tetragonal Pa3Hg (P4/mmm) was studied in r2SCAN, where its real part of the dielectric function at 633 nm equals -11 and its dielectric loss factor ε″ at 633 nm wavelength equals 33.
KSbS2 (C2/c) was studied in HSE06, where its calculated band gap equals 2.21 eV. Experimentally, it has a band gap of 1.67 eV (polycrystal, 300 K, database entry flagged as not calculated).